{"compound": "ilmenite-type MnTiO3", "method": "r²SCAN0", "volume per atom [Å^3/atom]": 10.7, "expt.": "volume = 10.89 Å³/atom (diffraction)"}
{"compound": "(100) Rh2 Sb2 Sr3 surface", "space_group": "Pbcm", "method": "r²SCAN+rVV10", "specific surface energy [J/m2]": 0.89}
{"compound": "Ba3 Bi1 Na1 O6", "space_group": "R-3c", "method": "r2SCAN meta-GGA", "formation enthalpy [eV atom⁻¹]": -2.29}
{"compound": "tetragonal BaO2", "space_group": "I4/mmm", "method": "r2SCAN meta-GGA", "formation enthalpy [eV atom⁻¹]": -2.09, "expt.": "formation enthalpy = -629.7 kJ/mol (298 K)"}
{"compound": "Fe47 Ge16 Li1", "space_group": "I4/mmm", "method": "r2SCAN meta-GGA", "compression modulus [GPa]": 158}
{"compound": "N24 V47 Zr1", "space_group": "Cm", "method": "r2SCAN meta-GGA", "compression modulus [GPa]": 283}
{"compound": "Ag5 Hg1", "space_group": "Cmmm", "method": "r²SCAN+rVV10", "G [GPa]": 28, "Young's modulus [GPa]": 77}
{"compound": "Ag1 In1 Te4 Zn2", "space_group": "I-42m", "method": "HSE06 hybrid DFT", "calculated direct band gap [eV]": 1.47, "calculated E_g (with SOC) [eV]": 1.19, "volumetric mass density [g/cc]": 5.69, "decomposition energy (negative if stable) [meV atom⁻¹]": 9}
{"compound": "Mg4VO5", "space_group": "R-3m", "system": "(10-17) surface", "method": "r²SCAN+rVV10", "specific surface energy [J/m2]": 1.57}
{"compound": "(221) Cu2 Hg1 Se1 Sn1 Te3 surface", "space_group": "Cm", "method": "r²SCAN+rVV10", "specific surface energy [J/m2]": 0.48}
{"compound": "Mn4 Ni2 O12 Zn3", "space_group": "C2/c", "method": "r²SCAN+U", "volumetric mass density [g/cc]": 5.54, "decomposition energy (negative if stable) [meV atom⁻¹]": 12}
{"compound": "Ga2 O6 Sr3", "space_group": "R3", "method": "HSE06 hybrid DFT", "calculated direct band gap [eV]": 4.55, "calculated E_g (with SOC) [eV]": 4.54}
{"compound": "Hf1 O3 Tl2", "space_group": "P21/m", "method": "HSE06 hybrid DFT", "calculated direct band gap [eV]": 2.87}
{"compound": "Mn2Pd3", "space_group": "I4/mmm", "system": "(001) surface", "method": "RPBE", "non-dissociative O2 adsorption energy with the RPBE functional [eV]": -0.12}
{"compound": "BaCoSi2", "space_group": "Cmcm", "method": "r2SCAN meta-GGA", "volume per atom [Å^3/atom]": 20.8}
{"compound": "Ca1 In1 Pd1", "space_group": "Pnma", "method": "r2SCAN meta-GGA", "magnetic moment [μB/atom]": 0.00}